In (I4/mmm); PBEsol; density of states within about 0.4 eV of the Fermi level 0.428 states/eV per atom; Drude plasma energy (mean over directions) 10.77 eV; Drude plasma energy (in the basal plane) 10.91 eV; Drude plasma energy (along c) 10.49 eV; resistivity times mean free path, ρλ (mean over directions) 6.769 10⁻¹⁶ Ω m²; resistivity times mean free path, ρλ (in the basal plane) 6.580 10⁻¹⁶ Ω m² [experimental value: plasma energy 10.9 eV (unrestricted Drude plus two-Lorentz fit)]